Calculated properties

formula, space group, system, experiment, functional, remark, result
CoGe4Ni, P4/nmm, -, -, MACE-MPA-0 (machine-learned potential), -, bulk modulus B0 122 GPa
PtSe4Sn, P2/m, "+1% biaxial strain in the (100) plane, other dimensions held", -, r2SCAN+D3(BJ), -, mean distance to the closest neighbouring atom 2.561 Å; shortest Sn nearest-neighbour distance 2.690 Å; longest Sn bond length in the first coordination shell 2.719 Å
LuNi5, P6/mmm, -, -, LDA (VWN), -, DOS within ~0.2 eV of EF 1.152 states/eV per atom; spin polarization near the Fermi level -19.75 %; largest atomic spin magnetic moment 0.319 Bohr magnetons
molybdenum monophosphide, P-6m2, -, -, DFT (PBE), -, E_form -0.68 eV per atom
rock-salt scandium(III) nitride, Fm-3m, -, "bulk modulus 221 GPa (powder, synchrotron XRD in a diamond anvil cell to 53.9 GPa)", DFT-LDA, -, bulk modulus B0 219 GPa
NbS3Tl, Pnma, -, -, MACE-MPA-0 (machine-learned potential), doubtful: it relaxed to a cell whose proportions differ from the given one's by over 8%, E_form -0.75 eV per atom
MoS2Se2Ta, P-6m2, -, -, DFT (PBE), -, DOS within ~0.2 eV of EF 0.447 states/eV per atom
MgO6Sn2Zn, R3, -, -, SevenNet-0 (machine-learned potential), without LO-TO splitting, highest phonon wavenumber at q = 0 (without LO–TO splitting) 585 cm-1